Simulation summary

| formula | symmetry | method | remark | result | measured |
|---|---|---|---|---|---|
| Li₃Cu₂O₄ | C2/m, monoclinic | DFT (r2SCAN) | - | incompressibility 73 GPa | - |
| AlSb | - | the study of doping limits (r²SCAN+rVV10, against HSE06's band edges) | - | CBM energy minus n-type Fermi-level pinning energy 0.00 eV; EF − EV at the p-type doping limit -0.56 eV; doping limit (lesser of n-type and p-type) -0.56 eV | - |
| Co3GaC | Pm-3m | DFT (r2SCAN) | - | largest atomic magnetic moment 0.99 μ_B; saturation magnetic polarisation Js 0.65 T; magnitude of the spin polarisation of the Fermi-level density of states 2 %; energy of the lowest non-ferromagnetic order relative to the ferromagnetic state 17 meV per magnetic atom | - |
| SbTeS₂ (011) | P1, triclinic | band alignment in G0W0 (on r²SCAN's bands) | a learned potential puts a cut that couldn't be used 0.09 J/m² lower | IP (G0W0) 5.56 eV; depth of the G0W0 conduction band minimum below the vacuum level at the most stable surface 4.34 eV | - |
| Ru₃Al₂Ge₄ | Cmcm, orthorhombic | DFT (r2SCAN) | - | volume 15.1 Å³ per atom | - |
| BaSnS₃ | Pnma, orthorhombic | DFT (r2SCAN) | - | mass per unit volume 4.70 g/cc; energy above the lowest-energy combination of other phases 2 meV per atom; cohesive energy 4.14 eV/atom | BaSnS3 (monoclinic): density = 4.14 g/cm³ (experimental) |
| Y₂P₄O₁₃ | C222₁, orthorhombic | r²SCAN+rVV10 | - | mass per unit volume 3.27 g/cc; energy above the lowest-energy combination of other phases 9 meV per atom; cohesive energy 6.09 eV/atom | - |
| LaCuO3 | R-3c | DFT (r2SCAN) | - | volume 11.5 Å³ per atom | volume = 11.54 Å³/atom (diffraction) |